MACE-MPA-0 (machine-learned potential) run on ScBiAlGaO6 (space group R3) finished: B_0 = 140 GPa
GGA-PBEsol run on BaMn2P2, (101) film, about 11 Å thick finished: magnetic moment = 0.7 μ_B/atom
DFT-LDA run on rubidium graphite (10-10) (space group P6/mmm), film 4.3 angstroms in thickness finished: surface formation energy = 2.5 J m-2
GGA-PBEsol run on Sc2Se2Te, neutral tellurium vacancy in a sheet, calculated in a cell of 35 atoms (remark: doubtful) finished: work function Φ = 5.1 eV
GGA-PBEsol run on yttrium niobate (space group P2_1/c) finished: ΔH_f = -3.2 eV/atom
DFT-LDA run on TaMoN2 (space group P-3m1), neutral interstitial nitrogen, pure-element reservoirs, 36-atom supercell finished: formation energy E_f = 2.8 eV
GGA-PBEsol run on TiNbSi2 (010) (space group Immm), film 6.7 angstroms in thickness finished: mean NN distance = 2.569 Å, separation of the film's two opposite outermost atomic planes = 4.340 Å, shortest interatomic distance d_min = 2.534 Å
revPBE run on ruthenium aluminide (space group R-3m) finished: average DOS within approximately ±0.4 eV of the Fermi level = 0.756 states/eV per atom
HSE06@PBE run on Mg4I3Br5, sheet finished: electron affinity = 1.9 eV
GGA-PBE run on Pb3Si2GeC6 (space group P31m) finished: directionally averaged hole effective mass (harmonic mean) = 0.224 m_e, polycrystalline shear modulus in the Voigt-Reuss-Hill approximation = 90.26 GPa, E_VRH = 219.2 GPa, largest normal-mode wavenumber at the simulation cell's Brillouin-zone center = 765.9 cm-1, PbSiC2–PbGeC2 mixing energy (P3m1 endmembers as reference) = -5.890 meV/atom
DFT-LDA run on ordered GaAs0.4Sb0.6 (space group R3m), germanium substitutional on gallium (site 4 of 5), 6.67% Ge-doped finished: average DOS within approximately ±0.4 eV of the Fermi level = 0.163 states/eV per atom
GGA-PBEsol run on CoV2O4 (space group Fd-3m) (remark: doubtful) finished: average DOS within approximately ±0.4 eV of the Fermi level = 0.746 states/eV per atom, spin polarisation in the vicinity of the Fermi level = 74.31 %, maximum atom-resolved spin moment = 1.991 Bohr magnetons; vs observed: ordered moment 2.89 μB (cubic spinel, for Co, 5 K, neutron powder diffraction)
MACE-MPA-0 (machine-learned potential) run on MgSO4 (space group Cmcm), neutral O vacancy (3-fold site), 36-atom cell, from the pure elements finished: formation energy E_f = 3.6 eV
GGA-PBE run on Mg5HgSTeSe4 (space group Cm) finished: electron effective mass = 0.17 m_e
GGA-PBE run on Na4Li2MnBrCl7 (space group Pmm2), widely separated impurity pair finished: shortest Br···Br pair distance d_min = 6.752 Å
Stillinger-Weber (force field) run on HgZnSeTe (space group P3m1) (remark: without LO-TO splitting) finished: highest optical phonon frequency at Γ = 306 cm-1
GGA-PBE run on AlGa2B3N3P3 (space group P31m) finished: electron effective mass = 0.26 m_e
DFT-LDA run on TiFeCl6 (space group R3) finished: maximum atom-resolved spin moment = 3.521 Bohr magnetons
GGA-PBEsol run on Sn5SiGe6 (space group P31m) finished: largest normal-mode wavenumber at the simulation cell's Brillouin-zone center = 361.6 cm-1, SiGe–SnGe mixing energy (P63mc endmembers as reference) = 8.704 meV/atom
PBE+D3(BJ) run on NbWS2Se2 (space group P-6m2) finished: unit-cell parameter a = 3.276 Å, cell length c = 12.41 Å
DFT-LDA run on copper (001), film 5.4 angstroms in thickness finished: average DOS within approximately ±0.2 eV of the Fermi level = 0.326 states/eV per atom
r²SCAN run on Ge3Si (space group P3m1), (11-20) surface, 8.0 Å film, hydrogen-capped (remark: doubtful: it includes the strain energy of another functional's geometry) finished: surface energy referenced to the bulk and molecular H2 = 0.299 J m-2
GGA-PBEsol run on ordered Sn0.25Si0.75C (space group P3m1) finished: unit-cell parameter a = 3.202 Å, cell length c = 10.54 Å, ρ = 4.455 g/cm3, mean NN distance = 1.909 Å, shortest interatomic distance d_min = 1.848 Å
GGA-PBEsol run on Mg4Ag3Au (space group Im-3m) finished: average DOS within approximately ±0.4 eV of the Fermi level = 0.289 states/eV per atom, largest normal-mode wavenumber at the simulation cell's Brillouin-zone center = 259.7 cm-1, MgAu–MgAg mixing energy (Pm-3m endmembers as reference) = -4.113 meV/atom